First-principles data

rev-vdW-DF2 run on BaFe2Se3 in Pnma (remark: in its own antiferromagnetic order) finished: net moment = 0.00 μB per atom
DFT (r2SCAN) run on MnB4 in P21/c (remark: in its own antiferromagnetic order) finished: net moment = 0.00 μB per atom
DFT (PBEsol) run on covellite CuS finished: net moment = 0.00 μB per atom
RPBE run on orthorhombic La4Ni3O10 in Cmce (remark: in its own antiferromagnetic order) finished: net moment = 0.00 μB per atom
hybrid DFT (HSE06) run on cerium nickel carbide (CeNiC2) in Amm2 finished: net moment = 0.30 μB per atom
HSEsol run on molybdenum iodide (MoI2) in Cmce finished: net moment = 0.00 μB per atom
rVV10 run on monoclinic Ni3Ta finished: net moment = 0.00 μB per atom
revPBE+D3 run on FeLiO4P in Pnma (remark: D3 may have made this false; in its own antiferromagnetic order) finished: net moment = 0.00 μB per atom [measured: saturation moment per atom = 0.6286 μB (orthorhombic olivine, single crystal, in a saturating field, 5 K, pulsed-field magnetization)]
LAK run on rutile F2Fe (remark: in its own antiferromagnetic order) finished: net moment = 0.00 μB per atom [measured: F2Fe (amorphous): saturation moment per atom = 1.3 μB (film, approximate; saturated at high field, below 21 K, magnetization)]
HSEsol run on B20 MnSi in P213 (remark: in its own antiferromagnetic order) finished: net moment = 0.00 μB per atom [measured: saturation moment per atom = 0.2 μB (B20, spontaneous moment per Mn; helimagnetic in zero field)]
r2SCAN+D3 run on full-Heusler Cu2InMn finished: net moment = 1.00 μB per atom [measured: saturation moment per atom = 0.988 μB (L2_1)]
HSE06+D3 run on Co-Ga compound CoGa3 in P42/mnm finished: net moment = 0.00 μB per atom